* orthorhombic dipotassium fluorophosphate (Pnma): GGA-PBEsol calculated energy band gap 4.57 eV
* rhombohedral BiAgO$_{2}$ (R-3m): HSEsol calculated energy band gap 1.84 eV
* CsCl-type CsH (Pm-3m): HSE06 calculated energy band gap 3.55 eV; vs measured: CsH (Fm-3m): band gap 4.4 eV (at zero pressure)
* monoclinic AlInNSb (Cm), +2% equibiaxial strain in (010): LDA calculated energy band gap 0.00 eV
* monoclinic AlGa$_{2}$N$_{3}$ (Cc), -3% equibiaxial strain in (001): vdW-DF-cx calculated energy band gap 2.57 eV; vs measured: AlGa2N3 (alloy, P63mc): band gap 4.09 eV (film, photoluminescence peak)
* trigonal MgHgS$_{2}$ (P3m1), ε_[0001] = -1%, uniaxial: AM05 calculated energy band gap 0.74 eV
* rhombohedral Al$_{5}$Cu$_{5}$Ru$_{2}$ (R3), +2% equibiaxial strain in (0001): GGA-PBE calculated energy band gap 0.00 eV
* tetragonal YTlTe$_{2}$ (I4/mcm): rSCAN calculated energy band gap 1.40 eV
* Ba2ZrTiO6 (P4/mmm): r²SCAN calculated energy band gap 2.23 eV; vs measured: Ba2ZrTiO6 (alloy, Pm-3m): band gap 3.3 eV (diffuse reflectance)
* orthorhombic Si$_{2}$GeO$_{6}$ (C222), -1.6% equibiaxial strain in (001): HSE06@PBE calculated energy band gap 6.40 eV
* orthorhombic Ti$_{2}$SrCaO$_{6}$ (Amm2): GGA-PBEsol calculated energy band gap 2.04 eV
* rhombohedral SnSi$_{4}$C$_{5}$ (R3m): GGA-PBE calculated energy band gap 1.07 eV